## chalcopyrite CuBSe2, gallium-for-copper substitution (GaCu), 1 out of 8
DFT-r2SCAN results
net spin magnetic moment per cell: 0.074 Bohr magnetons
maximum atom-resolved spin moment: 0.019 Bohr magnetons

## Cu2SnS3 (100) [#36], 11.4 Å thick layer
DFT-HSE06 results
EA: 4.32 eV

## TaFePt14 [P4/mmm]
DFT-PBEsol results
a-axis lattice constant: 5.517 Å
c-axis length: 7.866 Å

## VGeO4 [#82], neutral missing germanium atom (Va_Ge), 30-atom supercell
DFT-HSE06 results
calculated E_gap (HOMO-LUMO): 3.031 eV
net spin magnetic moment per cell: 1 Bohr magnetons
maximum atom-resolved spin moment: 0.800 Bohr magnetons

## W4Rh5Zn [P4/mmm], (110) surface, 5.8 Å film
DFT-r2SCAN results
D(E) averaged from about 0.2 eV below to about 0.2 eV above EF: 0.824 states/eV per atom

## Sc3HfPd4 [#166], tungsten-for-hafnium substitution (WHf), 1 out of 4
OFR2 results
remark: doubtful: it includes the strain energy of another functional's geometry
substitution energy E_sub: 2.88 eV

## Fe3Sn [#194]
OFR2 results
net magnetic moment μ: 1.72 μB per atom
experiment: net moment = 1.7 μB/atom (at 2 K, by SQUID magnetometry, on a single crystal)

## Ti2RhPtCu2Al2 [P-4m2]
AM05 results
D(E) averaged from about 0.4 eV below to about 0.4 eV above EF: 0.562 states/eV per atom